Within DFT (r2SCAN), GaCe in #221 is found to have a V/N of 24.9 Å3/atom.
C12H12Br4CuN2 in P-1 (at 4 GPa) was studied in rVV10, where its V/N equals 10.5 Å3/atom. In the lab, C12H12Br4CuN2 (P-1) at ambient pressure shows a volume of 12.62 Å³/atom (120 K, diffraction).
silver chromium thiophosphate in #13 (+2.4% uniaxial strain along [001]) was studied in r²SCAN+rVV10 (remark: not the ground state), where its V/N equals 20.6 Å3/atom. In experiments on unstrained AgCrP2S6 (P2/c), the volume is 20.32 Å³/atom (diffraction).
Within PET-MAD-S 1.6 (machine-learned potential), SrCaY4O8 in F-43m is found to have a V/N of 16.3 Å3/atom.
Ca2Au2Ga3Al in Cm (at 8 GPa) was studied in SevenNet-0 (machine-learned potential), where its V/N equals 18.5 Å3/atom.
PbNbF6 in Fm-3m was studied in PET-MAD-S 1.6 (machine-learned potential), where its V/N equals 21.9 Å3/atom.
GaNi₂Pt in #119 (at 7.5 GPa) was studied in DFT (r2SCAN), where its V/N equals 12.1 Å3/atom.
C40 vanadium disilicide in #180 was studied in DFT (r2SCAN), where its V/N equals 12.5 Å3/atom. In experiments on it, the volume is 12.82 Å³/atom (diffraction).
Within HSE06+D3, C₆H₁₂N₂PdS₄ in #2 is found to have a V/N of 11.4 Å3/atom.
Within DFT (PBEsol), Cd₆BeS₇ in #146 is found to have a V/N of 22.7 Å3/atom.
Within r²SCAN+D3(BJ), TeSO₄ in #15 (at 2 GPa) is found to have a V/N of 16.5 Å3/atom.
Within DFT (r2SCAN), MoSr₃O₆ in #12 (at 20 GPa) is found to have a V/N of 13.0 Å3/atom.
Within DFT (PBEsol), SiSn in F-43m is found to have a V/N of 27.0 Å3/atom.
In6WO12 in R-3 was studied in PET-MAD-S 1.6 (machine-learned potential), where its V/N equals 12.3 Å3/atom. Measurements on it find a volume of 12.19 Å³/atom (diffraction).
Within MACE-MPA-0 (machine-learned potential), ordered CuS₀.₅Te₀.₅ in #160 (at 1.5 GPa) is found to have a V/N of 20.9 Å3/atom.
Within DFT (PBEsol), NbTlNa₂O₄ in #121 (+1% biaxial strain in the (110) plane) is found to have a V/N of 16.4 Å3/atom.
Within HISS+SOC, PdRbCsGe₂ in #187 is found to have a V/N of 45.3 Å3/atom.
Within DFT (r2SCAN), GaCr₆Ge in #200 is found to have a V/N of 11.7 Å3/atom.
Within DFT (PBEsol), triiron silicide in #225 (-2.4% uniaxial strain along [001]) is found to have a V/N of 10.5 Å3/atom. Experimentally, unstrained Fe3Si (Fm-3m) has a volume of 11.24 Å³/atom (diffraction).
C₇H₃ClN₂O₂ in #2 (+2.25% biaxial strain in the (001) plane) was studied in r²SCAN+rVV10, where its V/N equals 12.3 Å3/atom. In experiments on unstrained C7H3ClN2O2 (P-1), the volume is 12.91 Å³/atom (294 K, diffraction).
Nb3WPt8 in Immm was studied in SevenNet-l3i5 (machine-learned potential), where its V/N equals 16.4 Å3/atom.
Rb2PbHfSe4 in P2/m was studied in DFT (PBEsol), where its V/N equals 29.5 Å3/atom.
ordered Ga₀.₅Al₀.₅As₀.₂₅Sb₀.₇₅ in #42 (Aem2 order) was studied in hybrid DFT (HSE06), where its V/N equals 27.4 Å3/atom.
InAuNi₂ in #123 was studied in DFT (r2SCAN), where its V/N equals 14.4 Å3/atom.